{"formula": "(111) face-centered cubic Ni surface", "case": "17.8-Å-thick slab", "xc": "LDA", "E_vac − EF [eV]": 5.50, "measured": "work function = 5.42 eV (single crystal, (111) face, photoemission)"}
{"formula": "(10-10) WZ AlAs surface", "case": "6.9-Å-thick slab", "xc": "PBEsol", "E_vac − E_VBM [eV]": 5.43, "measured": "AlAs (F-43m): ionisation energy = 6 eV"}
{"formula": "Cd3HgTe4", "sg": "P-43m", "xc": "r2SCAN", "volume [Å3/atom]": 35.3}
{"formula": "pyrite-type PdS2", "sg": "Pa-3, #205", "xc": "WC", "DOS near EF (about ±0.4 eV) [states/eV per atom]": 0.569}
{"formula": "TiS2", "sg": "P-3m1, #164", "case": "neutral sulfur self-interstitial, periodic cell with 27 atoms", "xc": "PBE+D3(BJ)", "largest host-atom relaxation distance [angstrom]": 0.426}
{"formula": "(11-20) ZrVWC2 surface", "sg": "R3m, #160", "case": "6.2-Å-thick slab", "xc": "SevenNet-l3i5 (machine-learned potential)", "surface energy per unit area [J m-2]": 3.03}
{"formula": "ZrTiN2", "sg": "P4/mmm, #123", "case": "neutral nitrogen vacancy (next to 2 Ti and 4 Zr), supercell size: 32 atoms, reference: pure elements", "xc": "SevenNet-l3i5 (machine-learned potential)", "formation energy [eV]": 3.00}
{"formula": "PdNiSi", "sg": "P-62m, #189", "xc": "PBE", "DOS near EF (about ±0.2 eV) [states/eV per atom]": 0.253}
{"formula": "(001) BiS2 surface", "sg": "C2/m, #12", "case": "4.4-Å-thick slab", "xc": "LDA", "calculated band-gap energy [eV]": 1.34, "measured": "bulk BiS2 (C2/m): optical gap = 1.1 eV (at an unstated temperature, by UV-Vis-NIR spectroscopy)"}
{"formula": "Ge2Ga2Te5", "sg": "P-3m1, #164", "xc": "r2SCAN", "remark": "doubtful: it includes the strain energy of another functional's geometry", "ΔEf [eV per atom]": -0.10}
{"formula": "HfZrN2O", "sg": "Cm, #8", "xc": "r2SCAN", "lattice parameter a [angstrom]": 13.69, "length of lattice vector b [angstrom]": 3.265, "c [angstrom]": 8.175, "ρ [g/cm³]": 8.707, "average nearest-neighbor distance [angstrom]": 2.125, "conventional-cell β [degrees]": 100.6}
{"formula": "ZrTi3Si8", "sg": "C222, #21", "case": "neutral silicon-on-titanium antisite (site 1 of 2), periodic cell with 24 atoms", "xc": "PBEsol", "average outward movement of the atoms coordinating the defect site [angstrom]": 0.083, "largest host-atom relaxation distance [angstrom]": 0.172}